First-principles data

[PBE] orthorhombic cesium lead bromide, uniaxial strain ε = -1% along [100]: directionally averaged hole effective mass (harmonic mean) = 1.568 mₑ [experiment: unstrained CsPbBr3 (Pnma): hole mass = 0.24 m_e (single crystal, angle-resolved photoelectron spectroscopy)]
[PBEsol] C7Si6Sn in R3m, uniaxial strain ε = -1.2% along [0001]: ΔE vs. the undeformed cell = 2.523 meV/atom, uniaxial stress (tension positive) = -6.011 GPa
[PBE+D3(BJ)] CdO2Sn in P21/m: mass per unit volume = 6.381 g cm⁻³, mean nearest-neighbour (NN) spacing = 2.134 Å, unit-cell edge length a = 5.084 Å, b-axis length = 3.511 Å, c-axis length = 7.793 Å, conventional unit-cell parameter β = 100.2 deg
[LDA] ordered Ga0.5Al1.5O3 in R3: computed VBM–CBM gap = 4.78 eV [experiment: Ga0.5Al1.5O3 (alloy, R-3c): band gap = 7.88 eV (film, XPS energy-loss onset)]
[LDA] InBPAs in R3m: minimum optical phonon frequency ω_min at the Γ point (imaginary modes negative) = 43.21 cm^-1
[PBE] BiSbSeTe2, 2D slab, +0.8% in-plane uniaxial strain perpendicular to the shortest lattice vector: mean nearest-neighbour (NN) spacing = 3.038 Å, distance between the outermost atomic planes = 7.171 Å, shortest Bi–X distance (X in the first shell) = 3.058 Å, maximum distance from Bi to its first-shell neighbors = 3.121 Å, in-plane transverse strain = -0.178 %
[PBEsol] ordered W0.75Mo0.25O3 in Pmm2, uniaxial strain ε = +3% along [001]: maximum distance from Mo to its first-shell neighbors = 1.890 Å, average transverse strain = -0.469 %
[r²SCAN] AgHgAsS3 in Cc, -3% biaxial strain in the (001) plane: maximum distance from S to its first-shell neighbors = 2.984 Å, (001) out-of-plane strain = 3.826 %
[SevenNet-0+D3(BJ) (machine-learned potential)] BiIn2SbTe6 in R3m: bulk modulus B_0 = 41 GPa
[PBE] Hf2N5Nb2Ti in Immm, biaxially strained by +0.75% in the (010) plane: N(E) within ~0.2 eV of E_F = 0.443 states/eV per atom, ΔE vs. the undeformed cell = 2.570 meV/atom, mean in-plane normal stress in the tension-positive convention = 4.797 GPa
[PBEsol] O6Pb2SnTi in Pmm2, biaxially strained by -1.5% in the (001) plane: directionally averaged hole effective mass (harmonic mean) = 0.531 mₑ, ΔE vs. the undeformed cell = 4.112 meV/atom, mean in-plane normal stress in the tension-positive convention = -3.045 GPa
[PW91] strontium magnesium fluoride in Cmc21 (remark: doubtful: it includes the strain energy of another functional's geometry): heat of formation = -3.80 eV per atom
[r2SCAN0] ordered InP0.2As0.8 in I-4, biaxially strained by -2% in the (001) plane: computed E_g^dir = 1.467 eV
[PET-MAD-S 1.6+D3(BJ) (machine-learned potential)] ordered YSc0.5In0.5N2 in R3m: heat of formation = -1.60 eV per atom
[PBEsol] rock-salt TaC in Fm-3m, -2% uniaxial strain along [111]: unit-cell edge length a = 4.430 Å, mass per unit volume = 14.74 g cm⁻³, mean nearest-neighbour (NN) spacing = 2.215 Å, shortest Ta–X distance (X in the first shell) = 2.215 Å, maximum distance from Ta to its first-shell neighbors = 2.215 Å, average transverse strain = 0.594 % [experiment: unstrained TaC (face-centred cubic, Fm-3m): a = 4.455 Å; unstrained TaC (fcc, Fm-3m): density = 14.5 g/cm³]
[PBEsol] cuprite cuprous oxide: computed E_g^dir = 0.550 eV [experiment: band gap = 2.1 eV (direct)]
[PBE] Fe4Sb4Ti5 in R3m: heat of formation = -0.38 eV per atom
[PBE] As2EuPdPt in P4/nmm, biaxially strained by +3% in the (001) plane: largest local magnetic moment (spin contribution) = 6.498 μ_B, ΔE vs. the undeformed cell = 9.514 meV/atom, mean in-plane normal stress in the tension-positive convention = 2.586 GPa
[r²SCAN] FeMg3O8Si2 in Pmc21, biaxially strained by +2% in the (001) plane: largest local magnetic moment (spin contribution) = 3.661 μ_B, mean in-plane normal stress in the tension-positive convention = 5.634 GPa
[PBE+U] LiCoMo2O8 in C2/c: unit-cell edge length a = 9.312 Å, b-axis length = 11.51 Å, c-axis length = 4.954 Å, conventional unit-cell parameter β = 90.30 deg
[PBE0@PBE] InLiO6P2 in C2: computed VBM–CBM gap = 4.14 eV
[GW (G0W0@PBE)] SrTiO3 in Pm-3m, on the lattice of SrHfO3: computed VBM–CBM gap = 2.84 eV [experiment: unstrained SrTiO3 (perovskite, Pm-3m): band gap = 3.25 eV (ellipsometry)]
[MACE-MPA-0 (machine-learned potential)] AlBGa2N4 in P3m1, at 2 gigapascals: atomic volume = 9.9 Å³/atom
[PBE] nickel iodide in C2/m, uniaxial strain ε = -1.6% along [100]: largest local magnetic moment (spin contribution) = 1.270 μ_B [experiment: unstrained NiI2 (C2/m): ordered moment = 1.6 μB (for Ni, 4.2 K)]